DFT results

We ran AM05 on TiTaNb (space group I4mm) and found that its atomic volume is 17 Å^3/atom. When HgSTe3Zn3 (space group P3m1, no. 156) is calculated with DFT-r2SCAN, the atomic volume is 28 Å^3/atom. When Au4In2La (space group I4/mmm, no. 139) is calculated with DFT-PBEsol, the atomic volume is 21 Å^3/atom. We ran rVV10 on Br4O4Sc3V (space group Fmm2, no. 42) and found that its atomic volume is 20 Å^3/atom. We ran DFT-HSE06 on AgPt5Ta2 (space group P4/mmm, no. 123) and found that its atomic volume is 16 Å^3/atom. We ran DFT-HSE06 on Ag2GeHgSe3Te (space group Cm, no. 8) (at p = 1 GPa) and found that its atomic volume is 27 Å^3/atom. We ran rev-vdW-DF2 on 2H-MoTe2 (space group P63/mmc) (-1.5% uniaxial strain along [0001]) and found that its atomic volume is 25 Å^3/atom. When unstrained MoTe2 (P63/mmc) is measured, the volume is 24.96 Å³/atom (diffraction). We ran MACE-MPA-0+D3(BJ) (machine-learned potential) on GaInO3 (space group Pcca, no. 54) and found that its atomic volume is 12 Å^3/atom. In experiments on GaInO3 (P63/mmc), the volume is 11.42 Å³/atom (diffraction). We ran DFT-PBEsol on ScGa2AlN4 (space group P3m1) (-1.5% biaxial strain in the (0001) plane) and found that its atomic volume is 12 Å^3/atom. When Ag2Ga2Mg2S3Se3 (space group P1, no. 1) is calculated with DFT-HSE06, the atomic volume is 24 Å^3/atom. We ran DFT-HSE06 on SrAg2SiSTe3 (space group Cm) and found that its atomic volume is 30 Å^3/atom. When CdScSe2 (space group R-3m, no. 166) is calculated with DFT-PBEsol, the atomic volume is 22 Å^3/atom. We ran DFT-r2SCAN on AgInMgSn (space group Cm, no. 8) and found that its atomic volume is 24 Å^3/atom. When RuPtO4 (space group Cmmm) (at 2 GPa) is calculated with optPBE-vdW, the atomic volume is 11 Å^3/atom. When N2NbV (space group Imm2, no. 44) (uniaxial [001] strain of +1.2%) is calculated with SevenNet-l3i5 (machine-learned potential), the atomic volume is 10 Å^3/atom. When As2CaMgNa2 (space group P-4m2, no. 115) is calculated with BLYP, the atomic volume is 28 Å^3/atom. When AsIn6NP4 (space group P3m1, no. 156) (at p = 0.5 GPa) is calculated with r2SCAN50, the atomic volume is 23 Å^3/atom. When InPd (space group Pm-3m, no. 221) is calculated with DFT-PBEsol, the atomic volume is 17 Å^3/atom. We ran TM on K3Sc3Se2STe3 (space group Cm) and found that its atomic volume is 28 Å^3/atom. We ran MS-B86bl on InLa2NSr (space group P4/mmm, no. 123) and found that its atomic volume is 28 Å^3/atom. We ran DFT (LDA) on wurtzite-stannite Cu2HgGeS4 (space group Pmn21) and found that its atomic volume is 19 Å^3/atom. In the lab, Cu2HgGeS4 (I-42m) shows a volume of 19.84 Å³/atom (diffraction). When As2BaCa (space group P-6m2, no. 187) (uniaxial [1-100] strain of -1%) is calculated with DFT-PBEsol, the atomic volume is 30 Å^3/atom. When In2TiZn (space group P4/mmm, no. 123) is calculated with DFT-r2SCAN, the atomic volume is 19 Å^3/atom. When AlGaN4Sc2 (space group P4mm, no. 99) is calculated with DFT-HSE06, the atomic volume is 10 Å^3/atom.